First-principles data

## Mg₂OS (Pmmn, No. 59), pressurized to 2 GPa
PET-OMat-S (machine-learned potential) results
isotropic average of the lattice thermal conductivity tensor at 300 K: 8.903 W/m·K
directionally averaged lattice thermal conductivity at 300 K without isotope scattering: 9.177 W/m·K

## Cs2CaCd2Te4 (C2/m)
hybrid DFT (HSE06) results
theoretical direct gap Eg,dir: 2.356 eV
hole effective mass (harmonic mean over directions): 0.568 mₑ

## ScAsSe₃ (P2₁/m, No. 11)
DFT-PBEsol results
enthalpy of formation: -0.89 eV atom⁻¹

## iodine trichloride (P1̄, No. 2), pressurized to 2 GPa
PET-OMAD-S+D3(BJ) (machine-learned potential) results
atomic volume: 24.8 Å3/atom
measured: ICl3 (P-1) at ambient pressure: volume 29.24 Å³/atom (123 K, diffraction)

## AuCrS2 (R-3m), -2% biaxial strain in the (10-10) plane
DFT (r2SCAN) results
atomic volume: 18.9 Å3/atom
measured: unstrained AuCrS2 (R3m): volume 18.78 Å³/atom (diffraction)

## RhSi₂ (Fm3̄m, No. 225)
PET-OMAD-S (machine-learned potential) results
Hill-averaged Poisson ratio: 0.400
longitudinal sound velocity vl (polycrystalline): 5.997 km/s
transverse elastic wave velocity in the polycrystal: 2.452 km/s
Debye temperature (elastic): 335.9 K

## NiAg3 (Pm-3m)
r2SCAN+SOC results
remark: doubtful
density of states N(E) averaged over approximately EF ± 0.2 eV: 0.469 states/eV per atom

## ordered IrIn₀.₂Al₀.₈ (P4/mmm, No. 123)
BEEF-vdW results
enthalpy of formation: -0.78 eV atom⁻¹

## ZrPd₂P₂ (P3̄m1, No. 164)
PBEsol+DMFT results
highest long-lived on-site d-electron moment in the paramagnetic (PM) phase: 0.036 Bohr magnetons
largest equal-time local magnetic moment of any d shell: 0.805 Bohr magnetons
quasiparticle mass enhancement: 1.028

## HfSeH₂ (R3m, No. 160)
PET-OMAD-S (machine-learned potential) results
remark: without LO-TO splitting
top zone-centre optical mode: 1394 cm⁻¹

## LaZn₂Ge₂ (C2/m, No. 12)
DFT-PBEsol results
minimum optical phonon frequency ω_min at the Γ point (imaginary modes negative): 46.99 cm⁻¹
λep: 0.674
electron MFP at 300 K: 5.111 nm

## La₂Bi (I4/mmm, No. 139)
r2SCAN+rVV10 results
remark: doubtful: it includes the strain energy of another functional's geometry
enthalpy of formation: -0.93 eV atom⁻¹

## Ti₂AgPdGa₂ (P6̄m2, No. 187), pressurized to 12 GPa
DFT-PBEsol results
atomic volume: 14.3 Å3/atom

## Na2AlGaS3Te (P1)
DFT-PBEsol results
longitudinal sound velocity vl (polycrystalline): 3.953 km/s
transverse elastic wave velocity in the polycrystal: 1.996 km/s
Debye temperature (elastic): 228.9 K

## SiGe4C (P3m1), at 4.5 GPa
PET-OMat-S (machine-learned potential) results
atomic volume: 18.3 Å3/atom

## Tl₂Cu₆Se₃S (Cm, No. 8)
DFT-PBEsol results
maximum phonon frequency at Γ (simulation cell): 292.2 cm⁻¹

## LuSeF (P6₃/mmc, No. 194)
DFT-PBEsol results
theoretical direct gap Eg,dir: 1.844 eV

## zinc-blende aluminum phosphide, +1.2% axial strain in the [111] direction
DFT (r2SCAN) results
remark: without LO-TO splitting
top zone-centre optical mode: 437 cm⁻¹
measured: unstrained AlP (F-43m): zone-centre TO phonon 13.2 THz

## ZnIn₂S₂Se₂ (P1, No. 1)
PBEsol+D3 results
theoretical direct gap Eg,dir: 1.168 eV

## MgCd3O4 (P-43m)
DFT (r2SCAN) results
enthalpy of formation: -1.60 eV atom⁻¹

## TiAgCl₆ (P1̄, No. 2)
mBEEF results
theoretical bandgap: 0.34 eV

## CaNiAg₄ (P6̄m2, No. 187)
BLYP results
density of states N(E) averaged over approximately EF ± 0.2 eV: 0.422 states/eV per atom

## GaAl₂P₃ (I4̄m2, No. 119)
GFN1-xTB (tight binding) results
atomic volume: 21.8 Å3/atom

## Ag₂AlBSe₄ (I4̄, No. 82)
DFT (r2SCAN) results
crystal density: 5.411 g/cc
average distance from each atom to its closest neighbor: 2.266 Å
a-axis lattice constant: 5.870 Å
unit-cell edge length c: 10.14 Å
mean distance d_avg of the 4 nearest atoms from the Al site: 2.404 Å

## Sc₃W₂Se (Immm, No. 71)
DFT (r2SCAN) results
theoretical bandgap: 0.00 eV

## InAuSn (I4/mmm, No. 139)
hybrid DFT (HSE06) results
enthalpy of formation: -0.03 eV atom⁻¹

## ordered Mg₀.₂₅Zn₀.₇₅Te (Pm, No. 6)
DFT-PBEsol results
minimum optical phonon frequency ω_min at the Γ point (imaginary modes negative): 37.09 cm⁻¹

## 2H-WSe2 (P63/mmc)
rVV10 results
minimum optical phonon frequency ω_min at the Γ point (imaginary modes negative): 20.43 cm⁻¹
isotropic average of the lattice thermal conductivity tensor at 300 K: 31.05 W/m·K
κ_lat ⊥ c at 300 K: 45.25 W/m·K
c-axis phonon thermal conductivity κph at T = 300 K: 2.658 W/m·K
directionally averaged lattice thermal conductivity at 300 K without isotope scattering: 33.15 W/m·K
measured: thermal conductivity 2.45 W/(m K) (along c, 295 K, time-domain thermoreflectance), thermal conductivity 40 W/(m K) (in the basal plane, 295 K, time-domain thermoreflectance)

## Au₆LiAg (Cmmm, No. 65), [010] axis strained by +1.5%, remaining dimensions unchanged
DFT (r2SCAN) results
minimum optical phonon frequency ω_min at the Γ point (imaginary modes negative): 47.71 cm⁻¹

## Ca₄AsPO (I4mm, No. 107)
DFT-PBEsol results
minimum optical phonon frequency ω_min at the Γ point (imaginary modes negative): 102.6 cm⁻¹
average ε∞: 7.860
isotropic average of the lattice thermal conductivity tensor at 300 K: 1.973 W/m·K
κ_lat ⊥ c at 300 K: 2.198 W/m·K
c-axis phonon thermal conductivity κph at T = 300 K: 1.522 W/m·K
directionally averaged lattice thermal conductivity at 300 K without isotope scattering: 1.982 W/m·K

## TaTi2SiC4 (P3m1)
MACE-MPA-0 (machine-learned potential) results
enthalpy of formation: -0.13 eV atom⁻¹

## RbSnInBr₄Cl₂ (C2, No. 5), under biaxial strain of -1.6% in the (001) plane
DFT (r2SCAN) results
atomic volume: 37.0 Å3/atom